1. CsKSe (P4/nmm): PBEsol+D3(BJ) calculated E_g 1.9 eV
2. Li3LaAs2 (P-3m1), using the Li3LaSb2 cell parameters: r2SCANh calculated E_g 1.4 eV
3. BeZnPbTe3 (Cc): DD-RSH-CAM+SOC calculated E_g 1.2 eV
4. Nb3WS8 (R3m): r²SCAN (remark: doubtful: it includes the strain energy of another functional's geometry) heat of formation -1.1 eV/atom
5. ordered Cs0.5K1.5S0.5Se0.5 (R3m): PBEsol mean clamped-ion dielectric constant 3.394, long-wavelength index of refraction (isotropic average) 1.842, double refraction (n_e − n_o) -0.009
6. Ca2Al2S2Se3 (P-3m1): r2SCAN+D3(BJ) (remark: without LO-TO splitting) top zone-centre optical mode 581 cm^-1
7. Ta4N3 (I4/mmm), +0.8% uniaxial strain along [001]: r2SCAN+SOC D(E) averaged from about 0.2 eV below to about 0.2 eV above E_F 0.267 states/eV per atom, strain energy 1.290 meV per atom, stress along the uniaxial loading direction (positive for tension) 4.247 GPa
8. SrPdAl3 (I4mm): PET-OMat-S (machine-learned potential) C44 37.22 GPa, ν (Hill average) 0.303, longitudinal wave speed c_L in a polycrystal 5.003 km s⁻¹, v_t (polycrystal) 2.660 km s⁻¹, elastic-constant Debye temperature T_D 319.8 K
9. cubic RuSe2: PET-OMAD-S (machine-learned potential) volume per atom 17 Å³ per atom; vs expt.: volume 17.41 Å³/atom (diffraction)
10. CsHgBiBr3Cl3 (P1): AM05 electron effective mass 1.13 m_e
11. BeCdSe2 (Cm), -2.25% (010) biaxial strain: PBEsol static ε_r 10
12. W3Cu2Al3 (P3m1): PET-OMat-S (machine-learned potential) lowest zone-center optical phonon frequency (negative if imaginary) 86.84 cm^-1
13. ordered Mg0.5Cd0.5Te (Pmn21): BLYP volume per atom 37 Å³ per atom
14. YSeO (Cmce): HSE06 (remark: without LO-TO splitting) top zone-centre optical mode 543 cm^-1
15. Li2ScGaTe4 (I-4): r²SCAN heat of formation -1.0 eV/atom
16. Y2IrSi (Amm2), +1% strain applied along the [001] axis: HISS D(E) averaged from about 0.2 eV below to about 0.2 eV above E_F 0.428 states/eV per atom, mean Fermi velocity ⟨v_F⟩ 4.104 10⁵ m/s, strain energy 0.603 meV per atom, stress along the uniaxial loading direction (positive for tension) 0.857 GPa